compound & space group & system & measured & functional & remark & result \\
\hline
Zn$_{4}$ZrY & F$\bar{4}$3m, no. 216 & on the lattice of YZrAl4 & - & GGA-PBEsol & - & lowest optical-branch frequency at the BZ center (negative for an imaginary mode) 93.28 1/cm \\
KNaAsH & P3m1 & - & - & HISS & - & calculated bandgap energy 1.71 eV \\
In$_{3}$Na$_{2}$Br$_{5}$ & C2/m, no. 12 & - & - & WC & - & calculated minimum direct band gap 1.845 eV \\
NiSe & Fm$\bar{3}$m, no. 225 & - & NiSe (P63/mmc): volume = 15.51 Å³/atom (diffraction) & r²SCAN & - & volume 15.2 Å3/atom \\
LaHS2 & P21/m & - & - & PBEsol+D3 & - & volume 21.0 Å3/atom \\
L10 PtV & - & - & volume = 14.08 Å³/atom (diffraction) & HISS & - & volume 13.7 Å3/atom \\
In$_{4}$Sb$_{2}$S$_{3}$ & P$\bar{3}$m1, no. 164 & - & - & r2SCAN+rVV10 & - & calculated bandgap energy 0.00 eV \\
SnCuPd$_{2}$ & I4/mmm, no. 139 & -3% biaxial strain in the (010) plane & - & MACE-MPA-0 (machine-learned potential) & without LO-TO splitting & highest-frequency Γ mode without LO–TO splitting 182 1/cm \\